Computed values

orthorhombic silicon(IV) sulfide, Pb-for-Si substitution, 10% Pb-doped
functional: HSE06+D3
theoretical largest energy gap near the Fermi level: 2.384 eV
theoretical occupied-unoccupied gap: 2.384 eV

tetradymite-type Bi2Te2Se (R-3m), Sc substituting for Bi, 1 in 14
functional: r²SCAN0
theoretical largest energy gap near the Fermi level: 1.852 eV
theoretical occupied-unoccupied gap: 1.852 eV
measured: Bi2Te2Se (R-3m): band gap 0.3 eV (n-type)

orthorhombic Hf$_{2}$TiVO$_{8}$ (Pmmm, orthorhombic), neutral antisite vanadium on the Hf sublattice (site 2 of 2), 36-atom supercell
functional: DFT (r2SCAN)
theoretical largest energy gap near the Fermi level: 0.406 eV
theoretical occupied-unoccupied gap: 0.000 eV

rhombohedral stannic sulfide (SnS$_{2}$) (R$\bar{3}$m, rhombohedral), Ca-for-Sn substitution (site 2 of 2), substitution level 1/12
functional: RS-DDH
remark: doubtful: the cell, or its vacuum, may be too small for this result
theoretical largest energy gap near the Fermi level: 0.890 eV
theoretical occupied-unoccupied gap: 0.883 eV
largest on-site spin moment: 0.506 Bohr magnetons
measured: SnS2 (P-3m1): band gap 2.1 eV (n-type)

orthorhombic IrAsTe (Pmn2$_{1}$, orthorhombic), neutral antisite Ir on the Te sublattice, 24-atom supercell
functional: hybrid DFT (HSE06)
theoretical largest energy gap near the Fermi level: 0.552 eV
theoretical occupied-unoccupied gap: 0.355 eV
total spin magnetic moment of the cell: 1 Bohr magnetons
largest on-site spin moment: 0.597 Bohr magnetons

SiO2 (I41/amd), N substituting for O (site 1 of 3), 6.25% N
functional: vdW-DF-C09
theoretical largest energy gap near the Fermi level: 4.883 eV
theoretical occupied-unoccupied gap: 0.401 eV
measured: undoped SiO2 (phase not stated): band gap 9.0 eV (indirect)

fergusonite YNbO4 (C2/c)
functional: DFT (LDA)
theoretical largest energy gap near the Fermi level: 3.639 eV
theoretical occupied-unoccupied gap: 3.639 eV
measured: optical gap 4.4 eV (luminescence excitation spectrum)

ordered SnS$_{1.5}$Te$_{0.5}$, free-standing 2D crystal
functional: r²SCAN+D3(BJ)
theoretical largest energy gap near the Fermi level: 0.896 eV
theoretical occupied-unoccupied gap: 0.896 eV

rhombohedral RbScIn$_{2}$Cl$_{6}$ (R3, rhombohedral), neutral missing In atom (site 2 of 2), 30-atom supercell
functional: N12
theoretical largest energy gap near the Fermi level: 1.614 eV
theoretical occupied-unoccupied gap: 0.044 eV

monoclinic KNaTl$_{2}$Br$_{4}$ (P2/m, monoclinic)
functional: hybrid DFT (HSE06)
theoretical largest energy gap near the Fermi level: 3.868 eV
theoretical occupied-unoccupied gap: 3.868 eV

monoclinic H$_{2}$Cd$_{2}$SO$_{6}$ (C2/c, monoclinic), Sb-for-Cd substitution, 12.5% Sb-doped
functional: rMS-RPBEl
theoretical largest energy gap near the Fermi level: 2.788 eV
theoretical occupied-unoccupied gap: 0.000 eV

WMoSe3Te (P-6m2), As substituting for Se (site 2 of 3), 1 in 18
functional: hybrid DFT (HSE06)
theoretical largest energy gap near the Fermi level: 0.569 eV
theoretical occupied-unoccupied gap: 0.000 eV

monoclinic InAl$_{2}$As$_{2}$Sb (Pm, monoclinic), Ti-for-In substitution (next to 3 As and 1 Sb), substitution level 1/4
functional: HSE12
theoretical largest energy gap near the Fermi level: 1.420 eV
theoretical occupied-unoccupied gap: 1.420 eV
total spin magnetic moment of the cell: 1 Bohr magnetons
largest on-site spin moment: 0.912 Bohr magnetons

rhombohedral Lu$_{2}$ScAlO$_{6}$ (R3, rhombohedral), Zr-for-Sc substitution, substitution level 1/4
functional: hybrid DFT (HSE06)
theoretical largest energy gap near the Fermi level: 4.068 eV
theoretical occupied-unoccupied gap: 1.533 eV
total spin magnetic moment of the cell: 1 Bohr magnetons
largest on-site spin moment: 0.161 Bohr magnetons

monoclinic Ag$_{2}$SiSe$_{3}$ (P2$_{1}$/c, monoclinic), S-for-Se substitution (4-fold site), substitution level 1/12
functional: DFT (PBEsol)
theoretical largest energy gap near the Fermi level: 0.672 eV
theoretical occupied-unoccupied gap: 0.672 eV

monoclinic indium orthovanadate (C2/m, monoclinic)
functional: RS-DDH
theoretical largest energy gap near the Fermi level: 5.388 eV
theoretical occupied-unoccupied gap: 5.388 eV

orthorhombic Zr$_{6}$O$_{11}$ (Pmm2, orthorhombic)
functional: DFT (PBEsol)
theoretical largest energy gap near the Fermi level: 2.188 eV
theoretical occupied-unoccupied gap: 0.329 eV

CaWO4 (C2/c)
functional: hybrid DFT (HSE06)
theoretical largest energy gap near the Fermi level: 5.702 eV
theoretical occupied-unoccupied gap: 5.702 eV

orthorhombic LaLuSc$_{2}$O$_{6}$ (Imm2, orthorhombic), N-for-O substitution (site 3 of 3), substitution level 1/18
functional: hybrid DFT (HSE06)
theoretical largest energy gap near the Fermi level: 2.489 eV
theoretical occupied-unoccupied gap: 2.070 eV
total spin magnetic moment of the cell: 1 Bohr magnetons
largest on-site spin moment: 0.730 Bohr magnetons

orthorhombic Cd$_{3}$Hg$_{3}$SeTe$_{5}$ (Pmm2, orthorhombic), neutral missing Cd atom (site 1 of 3), 24-atom supercell
functional: vdW-DF
theoretical largest energy gap near the Fermi level: 0.218 eV
theoretical occupied-unoccupied gap: 0.000 eV

Na2SiTeO6 (R3), Ta substituting for Te, 1 in 4
functional: r²SCAN+D3(BJ)
theoretical largest energy gap near the Fermi level: 3.939 eV
theoretical occupied-unoccupied gap: 0.247 eV

rhombohedral calcium titanium trioxide (CaTiO$_{3}$) (R$\bar{3}$, rhombohedral)
functional: hybrid DFT (HSE06)
theoretical largest energy gap near the Fermi level: 5.476 eV
theoretical occupied-unoccupied gap: 5.476 eV
measured: CaTiO3 (Pnma): band gap 3.2 eV (powder, 295 K, UV-vis absorption)

chalcopyrite zinc tin antimonide, Bi-for-Sb substitution, substitution level 1/16
functional: hybrid DFT (HSE06)
theoretical largest energy gap near the Fermi level: 0.394 eV
theoretical occupied-unoccupied gap: 0.394 eV
measured: undoped ZnSnSb2 (I-42d): band gap 0.4 eV

scheelite-type scandium orthovanadate (I4$_{1}$/a, tetragonal), Te-for-Sc substitution, substitution level 1/10
functional: DD-r²SCANH
remark: doubtful: the run may have ended in a false, metastable or unconverged electronic or spin state
theoretical largest energy gap near the Fermi level: 2.565 eV
theoretical occupied-unoccupied gap: 0.000 eV
largest on-site spin moment: 0.207 Bohr magnetons
measured: undoped ScVO4 (I41/amd): optical gap 3.49 eV (77 K, lowest band of the luminescence excitation spectrum)